(001) Cu2Ni surface (space group No. 139), 21.1 Å thick layer by PBE -> work function 4.65 eV
(11-20) WC-type niobium nitride surface, 7.4 Å thick layer by PBE -> work function 4.05 eV [experimental value: NbN (phase not stated): work function 3.92 eV]
(001) iron(II) fluoride surface (space group No. 136), 7.1 Å thick layer by PBEsol (remark: not the ground state) -> work function 4.15 eV
(101) Mn2LaGe2 surface (space group No. 139), 7.6 Å thick layer by PBEsol -> work function 4.27 eV
TaAsCl (space group No. 160), sheet, 3-layer by PBE (remark: doubtful) -> work function 4.90 eV
(110) niobium arsenide surface (space group No. 109), 3.6 Å thick layer by LDA -> work function 4.55 eV
(100) GaAu surface (space group No. 62), 6.2 Å thick layer by PBE -> work function 4.34 eV
MnP-type IrSi (space group Pnma), (100) surface, 13.9 Å film by PBE -> work function 4.95 eV [experimental value: IrSi (Pnma): work function 5.08 eV (photoemission in UHV)]
alpha-Sr2VO4 (space group I4/mmm), (001) surface, 12.6 Å film by AM05 -> work function 1.19 eV
(100) Mo2W3 surface (space group No. 12), 6.5 Å thick layer by PBEsol -> work function 4.45 eV
(001) iridium oxide surface (space group No. 136), 4.7 Å thick layer by PBE -> work function 4.73 eV
(10-10) NiAs-type titanium monosulfide surface, 8.5 Å thick layer by PBE+rVV10L -> work function 3.97 eV